Calculated properties

Formula & Symmetry & System & Functional & Remark & Result & observed \\
\hline
Ru$_3$W(0001) surface & P6$_3$/mmc, #194 & 8.6 Å thick film & DFT (LDA) & doubtful: it includes the strain energy of another functional's geometry & specific surface energy 3.11 J/m² & - \\
wurtzite MgTe(11$\bar{2}$0) surface & - & 11.5 Å thick film & DFT (LDA) & - & ionization potential 6.04 eV & - \\
ordered In$_{0.5}$Ga$_3$Al$_{1.5}$SbP$_6$ & C2, #5 & - & DFT-PBEsol & - & mean atomic volume 21.6 Å3/atom & - \\
CdZnTe2 & P3m1 & - & DFT (LDA) & doubtful: it includes the strain energy of another functional's geometry & formation energy -0.23 eV/atom & - \\
ordered Ga$_{0.5}$Al$_{0.5}$P & R3m, #160 & neutral P-site vacancy (VP) (next to 1 Al and 3 Ga), 28-atom supercell under +4.5% (0001) biaxial strain ({111} of the parent cubic lattice), pure-element chemical potentials & DFT-PBEsol & - & formation energy 3.57 eV & - \\
ordered Mg$_{0.5}$Zn$_{0.5}$VF$_5$ & C2, #5 & - & DFT-r2SCAN & - & total magnetic moment per atom 0.29 μB per atom & - \\
cuprite Cu$_2$O(111) surface & - & 9.8 Å thick film & DFT-HSE06 & - & ionization potential 5.45 eV & ionisation energy 5.62 eV (cuprite, simple cubic, (111) face, 300 K, photoemission with 6 eV laser light) \\
In & - & (10-11) film, slab thickness of about 12 Å & PBE+rVV10L & - & work function Φ 3.72 eV & - \\
CaF2-type Al$_2$Pt & - & substitutional Si impurity at the Al site (SiAl), on 1 of 16 sublattice sites & DFT-PBE & - & lattice parameter a 5.931 Å; average bond length at the dopant site (4 nearest neighbors) 2.513 Å; per-atom volume change ΔV/V$_0$ -0.665 % & - \\
MgZnCl4 & C2/m & - & DFT (LDA) & - & B$_0$ 29 GPa & - \\
Mg$_2$Li$_3$(001) surface & C2/m, #12 & 8.9 Å thick film & DFT-PBE & - & specific surface energy 0.70 J/m² & - \\
rhombohedral MgSiTe3 & R3m & - & DFT (LDA) & doubtful: it includes the strain energy of another functional's geometry & formation energy -0.17 eV/atom & - \\
ε-TaN & P$\bar{6}$2m, #189 & - & DFT-PBEsol & - & mean atomic volume 11.2 Å3/atom & volume 11.34 Å³/atom (diffraction) \\
SnTiHf$_2$O$_8$ & Immm, #71 & neutral O-site vacancy (VO) (next to 2 Hf and 1 Sn), relative to the pure elements, supercell of 24 atoms & DFT-PBEsol & - & formation energy 4.71 eV & - \\
Al$_2$InAs$_2$Sb(100) surface & Imm2, #44 & 8.4 Å thick film & DFT (LDA) & - & calculated energy gap 0.94 eV & - \\
CuMg$_2$ & Fddd, #70 & - & DFT-PBEsol & - & density of states N(E) averaged over approximately E$_F$ ± 0.4 eV 0.335 states/eV per atom & - \\